DFT results

Zr2N2O (I4/mmm) was studied in r2SCAN, where its calculated band gap equals 2.04 eV.

Within PBE, Al3 As4 In1 (P-43m, #215) (uniaxially strained by +1% along [110], zero transverse strain) (remark: without LO-TO splitting) is found to have a top optical phonon of 349 cm-1.

Hf1 S2 (P4₂/nmc, #137) was studied in HSE06@PBE, where its calculated band gap equals 1.65 eV. When Hf1 S2 (P-3m1) is measured, the band gap is 1.9 eV.

Within PBE, As2 Ca1 Cd2 (P-3m1, #164) (ε_biax = -0.5% in the (0001) plane) is found to have an energy relative to the unstrained cell of 0.575 meV/atom and a mean in-plane stress, positive in tension of -0.585 GPa.

Within LDA, CsTlI3 (Pm-3m) is found to have an energy of formation of -1.15 eV/atom.

Ti4Si3Ge (P2/m) (+2.4% biaxial strain in the (001) plane) was studied in PW91, where its density of states within about 0.2 eV of the Fermi level equals 0.527 states/eV per atom.

Within r2SCAN, Al2 Hf1 O6 Sr1 (P4/mmm, #123) is found to have a lattice constant a of 3.679 Å, a lattice constant c of 7.359 Å, a density of 6.938 g/cm³ and a mean distance to the nearest neighbour of 1.974 Å.

N2 Si1 Zn1 (R-3m, #166) was studied in PET-OMat-S (machine-learned potential), where its volume equals 8.8 Å³/atom.

Within PBE, Mn6PbGaC2 (P4/mmm) is found to have a density of states within about 0.2 eV of the Fermi level of 0.773 states/eV per atom, a spin polarisation near the Fermi level of -42.76 % and a largest spin moment on one atom of 2.448 μB.

rock-salt TiN (Fm-3m) (-3.6% uniaxial strain along [111], other dimensions held) was studied in PBE, where its mean distance to the nearest neighbour equals 2.099 Å, its shortest distance from Ti to its first shell of neighbours equals 2.099 Å and its longest distance from Ti to its first shell of neighbours equals 2.099 Å.

Within PET-OMat-S (machine-learned potential), hcp Cd (remark: doubtful: it relaxed to a cell whose proportions differ from the given one's by over 8%) is found to have a volume of 22.7 Å³/atom. In the lab, it shows a volume of 21.59 Å³/atom (diffraction).

Within PBE, Ga1 In2 P3 (P3m1, #156) (keeping the In₂GaAs₃ lattice) is found to have a mean distance to the nearest neighbour of 2.577 Å and a mean distance from the P site to its 4 nearest neighbours of 2.621 Å.

Cs2Ge2Br3I3 (Pmmm) (at 0.5 GPa) was studied in PBE, where its longest distance from Br to its first shell of neighbours equals 2.911 Å and its change in volume equals -2.323 %.

Within r2SCAN, AuCu3-type LaSn₃ (uniaxially strained by +2.25% along [001], zero transverse strain) (remark: doubtful) is found to have a density of states within about 0.2 eV of the Fermi level of 0.578 states/eV per atom and a mean Fermi velocity of 6.336 10⁵ m/s.

Within PBE0@PBE, Al1 Ba1 F2 Ga1 O3 (P-62c, #190) is found to have a calculated band gap of 6.83 eV.

Al2 Ga1 N3 (P3m1, #156) (ε_biax = +1% in the (11-20) plane) was studied in HSE06@PBE, where its calculated band gap equals 4.13 eV. In the lab, Al2 Ga1 N3 (alloy, P63mc) shows a band gap of 4.87 eV (film, optical transmittance and reflectance).